Calculated properties

At the GFN1-xTB (tight binding) level, trigonal TiS₂ (space group P-3m1, no. 164) ((0001) biaxial strain, ε = +2.4%) (remark: doubtful: it relaxed to a cell whose proportions differ from the given one's by over 8%) shows a DOS near EF (about ±0.2 eV) of 0.449 states/eV per atom, a mean magnitude of the group velocity on the Fermi surface of 0.976 10⁵ m/s, a strain energy of 7.873 meV atom⁻¹ and a mean biaxial stress (tension positive) of 2.746 GPa. At the HSE06@PBE level, NaBiO2 (space group P4mm) (at 5 GPa) shows a theoretical band gap Eg of 1.58 eV. At the PET-OMat-S (machine-learned potential) level, trigonal MgZn₃Se₂Te₂ (space group P3m1, no. 156) shows a formation energy of -0.67 eV atom⁻¹. At the PBE level, monoclinic ZrTi₃Si₃Ge (space group Pm, no. 6) ((010) biaxial strain, ε = +0.75%) shows a DOS near EF (about ±0.2 eV) of 0.310 states/eV per atom, a strain energy of 1.467 meV atom⁻¹ and a mean biaxial stress (tension positive) of 1.826 GPa. According to PBEsol, Al2PAs (space group P-4m2) has a V/N of 21.7 Å^3/atom. At the MACE-MPA-0+D3(BJ) (machine-learned potential) level, trigonal Al₄TeSeS₂ (space group P3m1, no. 156) shows an arithmetic mean of the Voigt and Reuss shear moduli of 13.45 GPa, an E_VRH of 34.60 GPa, a C11 of 63.51 GPa, a C12 of 22.82 GPa, a C13 of 16.67 GPa and a C33 of 27.30 GPa. According to PBE, tetragonal Ga₂AlAs₃ (space group I-4m2, no. 119) has an arithmetic mean of the Voigt and Reuss shear moduli of 40.42 GPa, an E_VRH of 99.89 GPa, a ν (Hill average) of 0.236, a HV (empirical estimate) of 6.104 GPa and an aggregate compressional wave velocity VP of 5.056 km s⁻¹. According to rVV10, trigonal MoSi₂C₃ (space group P3m1, no. 156) has a formation energy of 0.11 eV atom⁻¹. According to PET-OMAD-S (machine-learned potential), monoclinic MgZn₇O₈ (space group C2/m, no. 12) ((001) biaxial strain, ε = -0.5%) has a strain energy of 0.434 meV atom⁻¹ and a mean biaxial stress (tension positive) of -1.425 GPa. At the HSE06@PBE level, orthorhombic SnGeO₄ (space group Pmn2₁, no. 31) shows a theoretical band gap Eg of 2.79 eV. According to PBEsol, rhombohedral Mg₂SSe (space group R-3m, no. 166) has a lowest zone-centre optic mode frequency (negative when imaginary) of 135.6 1/cm. At the r2SCAN level, trigonal ScLuAl₂O₆ (space group P-3m1, no. 164) shows a theoretical minimum direct band gap of 4.868 eV. According to PBEsol, monoclinic H₂CdTiO₄ (space group Pm, no. 6) has an orientationally averaged effective hole mass (harmonic average) of 1.054 m0. According to PBEsol, SnSiGe2 (space group I-42d) (+3% biaxial strain in the (001) plane, other dimensions held) has a mean nearest-neighbour distance of 2.513 Å, a min. Sn–1NN distance of 2.687 Å and a longest center-to-vertex distance in the Sn coordination polyhedron of 2.687 Å. According to GW (G₀W₀@PBE), monoclinic HfSSe (space group P2₁/m, no. 11) (uniaxial strain ∥ [001]: -1.6%) has a theoretical band gap Eg of 1.14 eV. At the PBE level, tetragonal SrAl₂HfO₆ (space group P4/mmm, no. 123) (3 GPa) (remark: doubtful) shows an orientationally averaged effective hole mass (harmonic average) of 0.856 m0. At the LDA level, hexagonal WSeS (space group P-6m2, no. 187) (+2.4% equibiaxial strain in (0001), other strain components zero) shows a theoretical band gap Eg of 0.44 eV. As measured, WSeS (P3m1) has an optical gap of 1.84 eV (film, 1 layer, photoluminescence band centre). At the PBE level, trigonal GeSi₅C₆ (space group P3m1, no. 156) (with the lattice vectors of SnSi₅C₆) shows a theoretical minimum direct band gap of 3.069 eV. According to r2SCAN, monoclinic CaMgOS (space group Cm, no. 8) (remark: doubtful: it includes the strain energy of another functional's geometry) has a formation energy of -2.40 eV atom⁻¹. At the PW91 level, trigonal Zr₂Si₃C₃Sn₂ (space group P3m1, no. 156) (with the lattice vectors of Ge₂Si₃C₃Sn₂) shows a DOS near EF (about ±0.2 eV) of 0.489 states/eV per atom. According to EAM (force field), MoFe2Al (space group I4/mmm) (+2.25% biaxial strain in the (001) plane, other dimensions held) (remark: doubtful) has a strain energy of 12.14 meV atom⁻¹ and a mean biaxial stress (tension positive) of 5.670 GPa. At the PBEsol level, cubic GdRh₃B (space group Pm-3m, no. 221) shows an a-axis length of 4.163 Å, a volumetric mass density of 10.97 g/cm^3 and a mean nearest-neighbour distance of 2.254 Å. Measurements on it find a = 4.191 Å (cubic perovskite, powder XRD). At the PBE level, Co (space group Fm-3m) shows a DOS near EF (about ±0.2 eV) of 1.121 states/eV per atom, a mean magnitude of the group velocity on the Fermi surface of 3.838 10⁵ m/s, a DOS spin polarization near EF of -73.62 % and a highest spin moment of any atom of 1.625 μB. In experiments on Co (cubic close-packed (fcc), nanocrystalline, Fm-3m), the ordered moment is 1.8 μB (film, 21.6 nm, for Co, 300 K, SQUID magnetometry). At the PBE level, rhombohedral Cu₃TeS₃Cl (space group R3m, no. 160) shows a conduction-band effective mass of 0.37 m0.